{"formula": "Au₂BiAlO₄", "sg": "P3̄m1, No. 164", "xc": "MACE-MPA-0 (machine-learned potential)", "bulk modulus K [GPa]": 113}
{"formula": "In₂AlAs₃", "sg": "I4̄m2, No. 119", "xc": "MS2", "ΔE_f [eV atom⁻¹]": -0.34}
{"formula": "Sn3N2P2", "sg": "P21/m", "xc": "LDA", "cell volume per atom [A^3/atom]": 20.6}
{"formula": "GeBiSbTe₄", "case": "freestanding sheet, under an in-plane biaxial strain of +1%", "xc": "PBE0@PBE", "theoretical lowest direct bandgap [eV]": 1.507}
{"formula": "wurtzite CdTe", "xc": "PBEsol", "cell volume per atom [A^3/atom]": 33.9, "observed": "CdTe (F-43m): volume = 34.01 Å³/atom (diffraction)"}
{"formula": "ordered In₀.₅Al₀.₅BP₂", "sg": "Amm2, No. 38", "xc": "PBE", "m_h* (harmonic average over directions) [m0]": 0.279}
{"formula": "AgBiO₂", "sg": "Pmc2₁, No. 26", "case": "+2% equibiaxial strain in (001)", "xc": "PBE+D3", "theoretical energy gap [eV]": 0.48}
{"formula": "BiLuO₃", "sg": "P3m1, No. 156", "xc": "PBE+D3", "cell volume per atom [A^3/atom]": 14.4}
{"formula": "Fe₂Pt₃Pd₃", "sg": "P4mm, No. 99", "case": "+0.8% equibiaxial strain in (001)", "xc": "PBEsol", "remark": "doubtful", "elastic strain energy [meV per atom]": 1.466}
{"formula": "TaSiC2", "sg": "R3m", "xc": "PBEsol", "ΔE_f [eV atom⁻¹]": 0.09}
{"formula": "Li₂AuGa", "sg": "F4̄3m, No. 216", "case": "pressurized to 5 GPa", "xc": "r2SCAN+SOC", "cell volume per atom [A^3/atom]": 13.7, "observed": "Li2AuGa (F-43m) at ambient pressure: volume = 14.81 Å³/atom (diffraction)"}
{"formula": "SnO₂", "sg": "P4₂/nmc, No. 137", "case": "same cell size and shape as ZrO₂", "xc": "GW (G₀W₀@PBE)", "theoretical lowest direct bandgap [eV]": 2.087, "observed": "unstrained SnO2 (P42/mnm): band gap = 3.6 eV (bulk)"}
{"formula": "Mn₂AgZn", "sg": "P4/mmm, No. 123", "xc": "RPBE", "remark": "not the ground state", "magnetic moment per atom [μB/atom]": 1.77}
{"formula": "Hf₂Ti₂AlN₅", "sg": "Imm2, No. 44", "xc": "PBEsol", "ΔE_f [eV atom⁻¹]": -1.70}
{"formula": "CeIr₂P₂", "sg": "P4/nmm, No. 129", "xc": "PBEsol", "remark": "doubtful", "density of states N(E) averaged over approximately E_F ± 0.2 eV [states/eV per atom]": 0.683}
{"formula": "Li2GaAlGe2", "sg": "R3m", "xc": "PBE", "remark": "without LO-TO splitting", "top zone-centre optical mode [cm^-1]": 360}
{"formula": "CdCl2", "sg": "R-3m", "case": "+1.5% biaxial strain in the (0001) plane", "xc": "PBE+D3(BJ)", "(0001) out-of-plane strain [%]": -1.541}
{"formula": "ordered Hf₀.₅Zr₀.₅NbO₄", "sg": "Pmm2, No. 25", "case": "+1% equibiaxial strain in (001)", "xc": "PET-MAD-S 1.6 (machine-learned potential)", "cell volume per atom [A^3/atom]": 11.0}
{"formula": "Sr₂TiRuO₆", "sg": "I4/m, No. 87", "xc": "PBE", "magnetic moment per atom [μB/atom]": 0.20}
{"formula": "KCu₄Se₃", "sg": "P4/mmm, No. 123", "xc": "PBEsol", "cell volume per atom [A^3/atom]": 18.8}
{"formula": "zinc-blende SiC", "xc": "PBE", "theoretical lowest direct bandgap [eV]": 4.527, "observed": "smallest direct gap = 6.0 eV (cubic, 300 K)"}
{"formula": "Pt₂MnGa", "sg": "Fm3̄m, No. 225", "xc": "PBEsol", "ρ_calc [g/cm3]": 14.81, "average nearest-neighbor distance [Å]": 2.656, "a-axis lattice constant [Å]": 6.134, "average distance from the Pt site to its 8 nearest neighbors [Å]": 2.656, "observed": "a = 6.16 Å (L21, 298 K)"}
{"formula": "Mn2OSe", "sg": "P-4m2", "case": "-1% biaxial strain in the (001) plane", "xc": "PBEsol", "cell volume per atom [A^3/atom]": 15.6}
{"formula": "ordered Cd₀.₅Hg₀.₅S", "sg": "P3m1, No. 156", "xc": "PBE", "remark": "without LO-TO splitting", "top zone-centre optical mode [cm^-1]": 275}